Calculated properties

Task: estimate the MACE-MPA-0 (machine-learned potential) result for BiIn$_2$Ni$_2$ in P3m1, trigonal.
Answer: lowest ω$_{opt}$(Γ) (< 0 if imaginary) 43.31 cm⁻¹

Q: What does PBEsol+DMFT give for a neutral Ga-on-Mn antisite in MnCo3Ga2 in P-3m1 (36-atom cell)?
A: The long-time d-shell moment in the paramagnet (maximum over sites) is 3.419 Bohr magnetons and the largest instantaneous d-shell magnetic moment is 3.603 Bohr magnetons.

Task: estimate the PET-OMat-S (machine-learned potential) result for Ge$_2$La$_2$NSc$_2$ in I4/mmm, tetragonal.
Answer: formation energy from the elements -1.2 eV atom⁻¹

Task: estimate the r2SCAN result for Rh$_3$Ta in R$\bar{3}$m, rhombohedral.
Answer: average volume per atom 14 Å³ per atom
In experiments on Rh3Ta (Pm-3m), the volume is 14.38 Å³/atom (diffraction).

Q: What does GW (G₀W₀@r2SCAN) give for Rb$_2$Te$_5$ in C2/m, monoclinic?
A: The calculated E$_{gap}$ is 1.2 eV.

Q: What does r2SCAN give for Hg substituting for Al in double perovskite Sr2AlTaO6 in Fm-3m (1 in 4) (remark: doubtful: two programs disagree under PBEsol)?
A: The ΔE$_{sub}$ is 11.2 eV.

Q: What does rev-vdW-DF2 give for the (100) InRh$_3$ surface in I4/mmm, tetragonal (7.9 Å film)?
A: The DOS near E$_F$ (about ±0.2 eV) is 1.256 states/eV per atom.

Q: What does r2SCAN give for Al$_5$CoY in P4/mmm, tetragonal?
A: The formation energy from the elements is -0.5 eV atom⁻¹.

Task: estimate the MS0 result for the (110) surface of NbAuAl in I4mm (8.4 Å film).
Answer: vacuum work function 4.3 eV

Q: What does r2SCAN give for the (110) NaCl-type plutonium telluride surface (8.7 Å film)?
A: The vacuum work function is 3.1 eV.

Task: estimate the r2SCAN result for Ti2VPd9 in P4/mmm.
Answer: DOS near E$_F$ (about ±0.4 eV) 0.426 states/eV per atom, spin polarisation near the Fermi level 42.58 % and highest spin moment of any atom 1.910 Bohr magnetons

Task: estimate the HSE06 result for BFeSr in P4/nmm, tetragonal.
Answer: DOS near E$_F$ (about ±0.4 eV) 0.397 states/eV per atom, spin polarisation near the Fermi level -1.88 % and highest spin moment of any atom 1.569 Bohr magnetons

Q: What does PET-OMat-S (machine-learned potential) give for Cr substituting for Mn in MnFe4B2P in Fmmm (1 in 4)?
A: The ΔE$_{sub}$ is 0.4 eV.

Task: estimate the r2SCAN result for Ir$_4$Si$_5$ in P2$_1$/m, monoclinic.
Answer: DOS near E$_F$ (about ±0.4 eV) 0.168 states/eV per atom

Q: What does r2SCAN+D3(BJ) give for a sheet of MoSe$_4$Zr in Cm, monoclinic (1 layer)?
A: The conduction band minimum below the vacuum level is 5.6 eV.

Q: What does HSE03 give for the (10$\bar{1}$0) Ba$_2$FN surface in R$\bar{3}$m, rhombohedral (3.4 Å film)?
A: The conduction band minimum below the vacuum level is 1.5 eV.

Q: What does r2SCAN+rVV10 give for Ni substituting for Bi in tetragonal scheelite BiVO4 in I41/a (1 in 4)?
A: The ΔE$_{sub}$ is 3.4 eV.

Task: estimate the r2SCAN+D3(BJ)-ATM result for a neutral Cs vacancy in Cs2AuBi in Cmcm (32-atom cell, from the pure elements).
Answer: formation enthalpy 1.6 eV

Q: What does rVV10 give for the Mo$_{\mathrm{V}}^{×}$ defect (site 1 of 2) in ordered VW$_{0.5}$Mo$_{0.5}$S$_4$ in P3m1, trigonal (36-atom cell)?
A: The DOS near E$_F$ (about ±0.4 eV) is 0.300 states/eV per atom, the spin polarisation near the Fermi level is -18.67 %, the total magnetic moment per cell is 3.168 Bohr magnetons and the highest spin moment of any atom is 0.803 Bohr magnetons.

Q: What does r2SCAN give for the Si$_{\mathrm{C}}$ defect (next to 2 Ge and 2 Sn) in ordered Sn$_{0.5}$Ge$_{2.5}$C in Cm, monoclinic (1 in 8)?
A: The DOS near E$_F$ (about ±0.4 eV) is 0.044 states/eV per atom.

Task: estimate the r2SCAN result for Au$_3$InMg$_2$Y$_3$ in Amm2, orthorhombic.
Answer: formation energy from the elements -0.8 eV atom⁻¹

Q: What does HSE06 give for the (001) CrN$_5$Nb$_4$ surface in I4/m, tetragonal (8.6 Å film)?
A: The magnetic moment is 0.3 Bohr magnetons per atom.

Task: estimate the r2SCAN+SOC result for rhombohedral CaHgI2 in R-3m, rhombohedral.
Answer: electron band mass 0.94 m₀

Task: estimate the PBEsol result for the Cu$_{\mathrm{Ru}}$ defect in BGa$_2$Ru$_2$Y in P4/mmm, tetragonal (1 in 8).
Answer: DOS near E$_F$ (about ±0.4 eV) 0.417 states/eV per atom